Computed values

PET-MAD-S 1.6 (machine-learned potential) predicts that Ge2 S5 Sc2 (P$\bar{3}$m1, no. 164) (remark: doubtful: it includes the strain energy of another functional's geometry) has a ΔE$_{f}$ of -1.3 eV atom⁻¹.
DFT-PBE gives Pd4Si3Ge (Pm) (remark: doubtful: it includes the strain energy of another functional's geometry) a ΔE$_{f}$ of -0.5 eV atom⁻¹.
DFT-PBEsol gives Al1 Au1 (Pnma, no. 62) a ΔE$_{f}$ of -0.4 eV atom⁻¹. As measured, Al1 Au1 (β) has a formation enthalpy of -0.401 eV/atom.
MACE-MPA-0+D3(BJ) (machine-learned potential) predicts that InGaZnO$_{4}$ (IGZO) (Imma, no. 74) has a ΔE$_{f}$ of -1.8 eV atom⁻¹.
r2SCAN+D3(BJ) gives Hf1 Se4 Te2 Ti1 Zr1 (Cm, no. 8) a ΔE$_{f}$ of -1.3 eV atom⁻¹.
DFT-PBE predicts that In4 O9 Sc2 (Cm, no. 8) (remark: doubtful: it includes the strain energy of another functional's geometry) has a ΔE$_{f}$ of -2.1 eV atom⁻¹.
PBE+D3(BJ) predicts that a two-dimensional crystal of Se4 Sn1 Zr1 (P2/m, no. 10) (1L) has a ΔE$_{f}$ of -0.7 eV atom⁻¹.
DFT-PBEsol gives InGaS3 (C2/m) a ΔE$_{f}$ of -0.6 eV atom⁻¹.
DFT (LDA) predicts that Cl2 O1 Ru1 (Immm, no. 71) (remark: doubtful: it includes the strain energy of another functional's geometry) has a ΔE$_{f}$ of -1.0 eV atom⁻¹.
DFT-PBEsol predicts that ordered Cd$_{0.2}$Mg$_{0.7}$Zn$_{0.1}$Te (Pm, no. 6) has a ΔE$_{f}$ of -0.7 eV atom⁻¹.
DFT-PBEsol predicts that ordered In$_{0.2}$Al$_{0.8}$P$_{0.5}$Sb$_{0.5}$ (Cm, no. 8) has a ΔE$_{f}$ of -0.2 eV atom⁻¹.
SevenNet-0+D3(BJ) (machine-learned potential) predicts that Sc$_{4}$Zr$_{3}$O$_{12}$ (scandium zirconate) (R$\bar{3}$, no. 148) has a ΔE$_{f}$ of -3.5 eV atom⁻¹.
DFT (LDA) predicts that ordered Hf$_{0.5}$Ti$_{0.5}$O$_{2}$ (P2/c, no. 13) has a ΔE$_{f}$ of -3.7 eV atom⁻¹. Measurements on HfTiO4 (orthorhombic alpha-PbO2 type, disordered, Pbcn) find a formation enthalpy of -2034 kJ/mol, or -3.513 eV/atom (powder, 298 K, oxide-melt solution calorimetry with tabulated oxide enthalpies).
SevenNet-l3i5 (machine-learned potential) gives ordered In$_{2}$S$_{2.5}$Se$_{0.5}$ (C2, no. 5) a ΔE$_{f}$ of -0.5 eV atom⁻¹.
DFT-PBE predicts that C1 Fe1 Ru1 Te1 (Pmn2$_{1}$, no. 31) (remark: doubtful: it includes the strain energy of another functional's geometry) has a ΔE$_{f}$ of 0.3 eV atom⁻¹.
DFT-PBEsol predicts that C2 Ge4 Pb5 Sn1 (C2, no. 5) has a ΔE$_{f}$ of 0.7 eV atom⁻¹.
DFT-PBE gives a two-dimensional crystal of Ga1 In5 Te6 (remark: doubtful: it includes the strain energy of another functional's geometry) a ΔE$_{f}$ of -0.3 eV atom⁻¹.
DFT-r2SCAN predicts that ordered Hf$_{0.5}$Ti$_{0.5}$NiSn (Pmn2$_{1}$, no. 31) has a ΔE$_{f}$ of -0.6 eV atom⁻¹.
rev-vdW-DF2 predicts that a two-dimensional crystal of S6 Sn2 Zr1 (C2/m, no. 12) (1L) has a ΔE$_{f}$ of -0.8 eV atom⁻¹.
DFT-r2SCAN predicts that a two-dimensional crystal of Bi1 Sb1 Sn1 Te4 (R3m, no. 160) (1L) (remark: doubtful: it includes the strain energy of another functional's geometry) has a ΔE$_{f}$ of -0.2 eV atom⁻¹.
PET-OMat-S (machine-learned potential) gives Cu2CdTiS4 (I-42m) a ΔE$_{f}$ of -0.7 eV atom⁻¹.
PET-OMat-S (machine-learned potential) gives TiP-type HfP (P63/mmc) a ΔE$_{f}$ of -1.3 eV atom⁻¹.
DFT-PBEsol predicts that Mg1 O3 Zn2 (Cm, no. 8) has a ΔE$_{f}$ of -1.9 eV atom⁻¹.
MACE-MPA-0 (machine-learned potential) gives Bi1 O6 Ru2 Ti1 (R3, no. 146) a ΔE$_{f}$ of -1.5 eV atom⁻¹.
DFT (LDA) gives ordered In$_{0.5}$Ga$_{0.5}$S (P6$_{3}$mc, no. 186) a ΔE$_{f}$ of -0.7 eV atom⁻¹.
DFT-PBE gives C1 N1 Nb2 (Amm2, no. 38) a ΔE$_{f}$ of -0.7 eV atom⁻¹.
PET-OMAD-S (machine-learned potential) gives C2 Hf1 Ta1 (P4/mmm, no. 123) a ΔE$_{f}$ of -0.9 eV atom⁻¹.
PET-OMat-S (machine-learned potential) predicts that N3 Nb1 Ta2 (P$\bar{6}$2c, no. 190) has a ΔE$_{f}$ of -1.1 eV atom⁻¹.
PET-OMat-S (machine-learned potential) predicts that As1 Ni1 Se1 (P2$_{1}$3, no. 198) has a ΔE$_{f}$ of -0.3 eV atom⁻¹.
PET-MAD-S 1.6 (machine-learned potential) predicts that a two-dimensional crystal of GeSb$_{2}$Te$_{4}$ (GST124) (R3m, no. 160) (1L) (remark: doubtful: it includes the strain energy of another functional's geometry) has a ΔE$_{f}$ of -0.1 eV atom⁻¹.
DFT-PBEsol gives ordered Ta$_{0.5}$Nb$_{0.5}$C (P$\bar{6}$m2, no. 187) (remark: doubtful: it includes the strain energy of another functional's geometry) a ΔE$_{f}$ of -0.4 eV atom⁻¹.
SevenNet-0 (machine-learned potential) predicts that CuGaS2 (P3m1) has a ΔE$_{f}$ of -0.5 eV atom⁻¹.